First-principles data

Within r2SCAN, Cu₂IBr [P3m1] is found to have an atomic volume of 25.3 A^3/atom. Within r2SCAN, MgRu₂O₅ [Cm] is found to have an atomic volume of 11.8 A^3/atom. Within r2SCAN+U+rVV10, Mn₂SnSiO₆ [P2₁/c] is found to have an atomic volume of 12.0 A^3/atom. Ti₅Fe₃C [P4/mmm] was studied in r2SCAN, where its atomic volume equals 13.1 A^3/atom. Within r2SCAN+rVV10, Lu₂In₃P₅ [Pm] is found to have an atomic volume of 23.6 A^3/atom. anatase TiO2 [I41/amd] was studied in r2SCAN+U, where its atomic volume equals 11.5 A^3/atom. Measurements on TiO2 (I41/amd) find a volume of 11.36 Å³/atom (diffraction). Cu2Al2O5 [C2/m] was studied in r2SCAN, where its atomic volume equals 9.7 A^3/atom. Cs₄CuGaTe₄ [I4̄] was studied in r2SCAN+rVV10, where its atomic volume equals 51.5 A^3/atom. Within r2SCAN, BiNbO₄ [Imm2] is found to have an atomic volume of 16.4 A^3/atom. In experiments on BiNbO4 (P-1), the volume is 13.55 Å³/atom (diffraction). Within r2SCAN, Ga2B [P2/m] is found to have an atomic volume of 15.7 A^3/atom. Ga₂TaO₅ [P1] was studied in r2SCAN, where its atomic volume equals 11.6 A^3/atom. Within r2SCAN, BaSr₇Ti₄Tc₄O₂₄ [P4/mmm] is found to have an atomic volume of 12.2 A^3/atom. Within r2SCAN+rVV10, NaSnSiN₃ [Cc] (NSP calculation) is found to have an atomic volume of 12.8 A^3/atom. Within r2SCAN+rVV10, Ba3Sb2 [Pnma] is found to have an atomic volume of 43.5 A^3/atom. Within r2SCAN+rVV10, Ti4Te5 [C2/c] is found to have an atomic volume of 23.8 A^3/atom. V₂WO₇ [P6₃/mmc] was studied in r2SCAN+U+rVV10, where its atomic volume equals 11.6 A^3/atom.